Calculated properties

r2SCAN+rVV10 gives Au2SnBr6 [Fddd] an ε(0) of 6.2.
r2SCAN+rVV10 predicts that Sr2CdSbP [Cmc21] has an ε(0) of 15.6.
PBEsol predicts that neodymium orthotantalate [P21] has an ε(0) of 34.2. When NdTaO4 (M-type fergusonite, I2/a, C2/c) is measured, the static permittivity is 18.7 (ceramic, 300 K, infrared reflectivity fit).
r2SCAN predicts that CsLi3Cl4 [I-4m2] has an ε(0) of 5.3.